- HgCd2O3 (C2/m): GGA-PBEsol E_f -0.8 eV per atom
- V2ZrSe4Te2 (P3m1), without spin polarization: rev-vdW-DF2 unit-cell parameter a 3.531 angstrom, c lattice constant 18.90 angstrom, density 6.217 g/cm³, mean NN distance 2.605 angstrom
- Pd3Mn (P63/mmc): r2SCAN+rVV10 D(E) averaged from about 0.2 eV below to about 0.2 eV above E_F 0.736 states/eV per atom, largest atomic spin magnetic moment 4.267 μB; vs observed: Pd3Mn (tetragonal, I4/mmm): ordered moment 4.1 μB (for Mn, 77 K)
- C2H2N2S (Pnma): r²SCAN calculated VBM–CBM gap 2.4 eV
- CaH2 (Fm-3m), +1% biaxial strain in the (001) plane: PET-MAD-S 1.6 (machine-learned potential) E(ε) − E(0) 0.711 meV atom⁻¹, direction-averaged in-plane stress σ_ip (positive for tension) 0.899 GPa
- Fe5Co (Amm2), keeping the CoNi5 lattice: GGA-PBEsol (remark: doubtful) net spin moment 0.1 Bohr magnetons per atom
- InB3N2P2 (Pmm2), (010) biaxial strain, ε = +1.5%: rev-vdW-DF2 average volume per atom 14 Å³/atom
- Rh2La2MgLiSi4 (C222): r2SCAN+rVV10 (remark: doubtful: it includes the strain energy of another functional's geometry) E_f -0.8 eV per atom
- Sn4CoPd2 (C2/m), (001) biaxial strain, ε = -1.5%: GGA-PBEsol average volume per atom 19 Å³/atom
- CSe2 (P42/mnm), at 2 GPa: HSE06+D3 calculated minimum direct energy gap 2.574 eV
- chalcopyrite ZnSiP2, -2.4% biaxial strain in (110), no Poisson relaxation: GLLB-SC calculated VBM–CBM gap 1.9 eV; vs observed: unstrained ZnSiP2 (chalcopyrite, I-42d): band gap 2.17 eV
- C14 Co2Ta, +3.6% biaxial strain in (10-10), no Poisson relaxation: MS-PBEl D(E) averaged from about 0.4 eV below to about 0.4 eV above E_F 1.399 states/eV per atom
- SnCr7 (I4/mmm): r²SCAN (remark: doubtful) net spin moment 0.4 Bohr magnetons per atom
- TiCr2NiO6 (R3): PET-OMat-S (machine-learned potential) (remark: without LO-TO splitting) ω_max(Γ) 664 cm-1
- Mn3Sn (Pm-3n), on the lattice of V3Sn: r²SCAN bulk modulus B 134 GPa; vs observed: unstrained Mn3Sn (hexagonal kagome, antiferromagnetic, P63/mmc): bulk modulus 64.5 GPa (single crystal, 300 K, resonant ultrasound spectroscopy)
- Y5OSe4 (I4/m): WC calculated VBM–CBM gap 0.0 eV
- Pd2W3 (I4/mmm), (110) biaxial strain, ε = +3%: r²SCAN average volume per atom 15 Å³/atom
- PbSrCu2Lu2S6 (Amm2): HSE (remark: doubtful) electron effective mass m* 0.60 m_e
- Pt18Fe4CrV (I4/mmm), (001) biaxial strain, ε = -0.8%: PET-OMat-S (machine-learned potential) (remark: not the ground state) average volume per atom 15 Å³/atom
- Mo2ReS4Se2 (Cm): LDA D(E) averaged from about 0.2 eV below to about 0.2 eV above E_F 0.576 states/eV per atom
- GaBa3O4F (I4/mcm): SevenNet-l3i5 (machine-learned potential) average volume per atom 18 Å³/atom
- Sr2BaO3 (C2/m): r²SCAN (remark: doubtful) hole effective mass (harmonic mean over directions) 1.200 m_e
- In4Pt (Im-3m): optB88-vdW E_f 0.0 eV per atom
- LaO2 (Fm-3m): r²SCAN (remark: doubtful: a missing or small moment may come from starting with too little spin, or none) D(E) averaged from about 0.2 eV below to about 0.2 eV above E_F 1.902 states/eV per atom, average electron speed at the Fermi level 1.621 10⁵ m/s, energy relative to the C2/m phase 354.3 meV atom⁻¹
- C14H18Br2At2N2 (P-1), at 1.5 GPa: r²SCAN (remark: doubtful) electron effective mass m* 4.53 m_e
- V5S8 (C2/m), +1.5% biaxial strain in (100), no Poisson relaxation: HSE largest atomic spin magnetic moment 1.979 μB; vs observed: unstrained V5S8 (C2/m): ordered moment 1.5 μB (for V, neutron diffraction)
- Mg2Cd8SeSTe8 (P1), at 6 GPa: EV93 calculated minimum direct energy gap 1.784 eV
- Ag8NbMn3 (P3m1), at 10 GPa: GGA-PBEsol calculated VBM–CBM gap 0.0 eV
- PtNi2Co2Fe (Amm2), Amm2-type order, 71% pairs of dissimilar atoms: r²SCAN calculated VBM–CBM gap 0.0 eV
- chalcopyrite AlAgTe2, (100) biaxial strain, ε = -1.5%: mBJ calculated minimum direct energy gap 2.061 eV; vs observed: unstrained AlAgTe2 (chalcopyrite, I-42d): band gap 2.27 eV (300 K)
- Mn2CdO4 (Imma): r2SCAN+rVV10 E_f -1.8 eV per atom
- C14H10Al2Cl4O4 (P-1): r2SCAN+D3(BJ) softest optical mode frequency at q = 0 (negative if unstable) 38.99 cm-1